Pb₃ZrTi₂O₉ (space group P4mm, No. 99), +1.6% uniaxial strain along [001]; PBE; mean transverse strain ε_trans -0.321 %
GeSi2N4 (space group P21/m), on the lattice of SnSi2N4; PBEsol; theoretical smallest valence-to-conduction band gap at the same k-point 2.534 eV
ZnSn2CdO4 (space group P4mm); PBE; ρ 5.609 g/cc; avg. NN distance rNN 2.165 Å; unit-cell parameter a 3.889 Å; lattice parameter c 9.380 Å; ⟨dNN⟩ (Cd site, 2-fold coordination) 2.285 Å
BaCaHf₂O₆ (space group P4/mmm, No. 123); PBE; V/N 14.3 Å^3/atom
rock-salt InP (space group Fm-3m); PBEsol; density of states within about 0.2 eV of the Fermi energy 0.524 states/eV per atom; mean Fermi velocity ⟨vF⟩ 7.514 10⁵ m/s
TaAsF (space group P3m1, No. 156); PBE+D3(BJ); ΔHf -1.01 eV per atom
Bi₂RuFeO₆ (space group R3, No. 146), +1% biaxial strain in the (0001) plane, other dimensions held; PBEsol; density of states within about 0.2 eV of the Fermi energy 0.689 states/eV per atom; spin polarization around the Fermi energy 22.13 %; maximum spin magnetic moment on a single atom 3.624 μ_B; elastic strain energy 2.658 meV/atom; average in-plane stress (tensile positive) 3.886 GPa
ScAlO3 (space group R3c); PBEsol; lowest q = 0 optical phonon frequency ν_opt (minus sign if imaginary) 236.8 cm^-1
GeBiSbTe₄ (space group I4̄m2, No. 119), at 0.5 GPa; PW91; V/N 33.6 Å^3/atom
Mg2SSe (space group P3m1); PW91; theoretical energy band gap 2.75 eV
Cr₃GaO (space group Pm3̄m, No. 221); SevenNet-l3i5 (machine-learned potential); V/N 16.0 Å^3/atom
MgSnN2 (space group R3m), +3% biaxial strain in the (11-20) plane; PBEsol; elastic strain energy 18.08 meV/atom; average in-plane stress (tensile positive) 6.799 GPa
InGaAlAs₃ (space group Pmm2, No. 25); PET-OMAD-S (machine-learned potential); V/N 24.5 Å^3/atom
Ba₂PbSn₃O₉ (space group P4/mmm, No. 123), +3% uniaxial strain along [100]; MACE-MPA-0 (machine-learned potential); elastic strain energy 7.449 meV/atom; uniaxial stress (+ tensile, − compressive) 5.314 GPa
CsBiF₄ (space group R3̄m, No. 166); SevenNet-l3i5 (machine-learned potential); ΔHf -2.61 eV per atom
CoNiAl₂ (space group P4/mmm, No. 123), at 4.5 GPa; rSCAN; V/N 11.2 Å^3/atom
Mg₂AsCl (space group R3m, No. 160), -3% biaxial strain in the (0001) plane; PBEsol; elastic strain energy 13.22 meV/atom; average in-plane stress (tensile positive) -2.758 GPa
Cs₃ZnCl₅ (space group I4/mcm, No. 140), +3% uniaxial strain along [110]; MACE-MPA-0+D3(BJ) (machine-learned potential); elastic strain energy 1.343 meV/atom; uniaxial stress (+ tensile, − compressive) 0.407 GPa
Ge₂Si (space group I4/mmm, No. 139); PBE; V/N 18.7 Å^3/atom
Ba2TiMoS6 (space group P-3m1); PBEsol; ρ 4.660 g/cc; avg. NN distance rNN 2.604 Å; unit-cell parameter a 6.704 Å; lattice parameter c 5.593 Å; ⟨dNN⟩ (Mo site, 6-fold coordination) 2.416 Å
CrTaS₄, free-standing 2D crystal; PBEsol (remark: not the ground state); avg. NN distance rNN 2.369 Å; vertical distance between the top and bottom atoms 2.967 Å; unit-cell parameter a 3.347 Å; cell parameter along the b axis 5.643 Å; ⟨dNN⟩ (S site, 3-fold coordination) 2.398 Å
α-mercury; SevenNet-l3i5 (machine-learned potential); V/N 32.1 Å^3/atom [experiment: volume = 23.35 Å³/atom (diffraction)]
SnGeSeTe (space group Amm2, No. 38), -2.25% biaxial strain in the (001) plane; PBEsol; elastic strain energy 14.35 meV/atom; average in-plane stress (tensile positive) -4.020 GPa
AgCd₂GaO₄ (space group P2/m, No. 10); PBEsol; ⟨dNN⟩ (Ga site, 2-fold coordination) 1.967 Å